First-principles data

KGaSe2 (I-42d), biaxially strained by +2.4% in the (001) plane
functional: HSE06@PBE
theoretical lowest direct band-gap energy E_dir: 2.385 eV

AlInGa2S6 (R3), ε_[11-20] = +3%, uniaxial
functional: r²SCAN
theoretical lowest direct band-gap energy E_dir: 1.720 eV

GaBP2 (P3m1)
functional: PBE
theoretical lowest direct band-gap energy E_dir: 0.956 eV

GeSi3O8 (P3), 1.5 GPa
functional: PBEsol
theoretical lowest direct band-gap energy E_dir: 4.833 eV

CaTiO3 (R3m)
functional: r2SCAN0
theoretical lowest direct band-gap energy E_dir: 5.677 eV
measured: CaTiO3 (orthorhombic perovskite, Pnma): smallest direct gap 3.5 eV (Gamma-Gamma, approximate)

InAlP2 (P3m1)
functional: PBEsol
theoretical lowest direct band-gap energy E_dir: 1.554 eV
measured: In0.5Al0.5P (zincblende random alloy, F-43m): smallest direct gap 2.6 eV (film, low-temperature optical absorption)

Ta2O5 (Cmmm)
functional: GW (G₀W₀@PBE)
theoretical lowest direct band-gap energy E_dir: 3.985 eV
measured: Ta2O5 (Amm2): band gap 4.0 eV (powder, diffuse reflectance)

YAH (YAlO3), ε_[1-100] = -2.4%, uniaxial
functional: TPSS
theoretical lowest direct band-gap energy E_dir: 4.272 eV

ScGaAlInO6 (R3), -1.5% uniaxial strain along [0001]
functional: HSE06
theoretical lowest direct band-gap energy E_dir: 5.127 eV

hexagonal ZnSe, ε_[0001] = -0.5%, uniaxial
functional: HSE06@PBE
theoretical lowest direct band-gap energy E_dir: 2.461 eV
measured: unstrained ZnSe (wurtzite, P63mc): band gap 2.8 eV

Ag2InGaS4 (I-4), -2.4% uniaxial strain along [001]
functional: HSE06
theoretical lowest direct band-gap energy E_dir: 1.295 eV

CsSrBr3 (Pnma)
functional: PBE0@PBE
theoretical lowest direct band-gap energy E_dir: 6.436 eV

ZnAl2O4 spinel (Fd-3m), +2.25% uniaxial strain along [111], other dimensions held
functional: HSE06@PBE
theoretical lowest direct band-gap energy E_dir: 5.644 eV

Cd2SeTe (R3m)
functional: HSE06@PBE
theoretical lowest direct band-gap energy E_dir: 0.909 eV

Sn3S5Se (P3m1), biaxially strained by -0.75% in the (0001) plane
functional: PBE0@PBE
theoretical lowest direct band-gap energy E_dir: 2.691 eV

Al4As3P (P-43m)
functional: HSE06
theoretical lowest direct band-gap energy E_dir: 2.052 eV